Calculations on rhombohedral Cu3TeS3Cl (space group R3m) (biaxially strained by +1% in the (11-20) plane) with SevenNet-0 (machine-learned potential) yield a strain energy per atom of 0.713 meV/atom and an average in-plane stress (tensile positive) of 0.589 GPa. With rev-vdW-DF2, we obtain for hexagonal FeSbSe4 (space group P-6m2) a mean atomic volume of 22.3 A^3/atom. With DFT-PBE, we obtain for monoclinic SnPtS4 (space group P2/m) a calculated bandgap of 0.71 eV. With DFT-PBEsol, we obtain for tetragonal Ba2CaWO6 (space group I4/m) (biaxially strained by +2.4% in the (110) plane) a mean atomic volume of 15.1 A^3/atom. Measurements on unstrained Ba2CaWO6 (I4/m) find a volume of 14.81 Å³/atom (diffraction).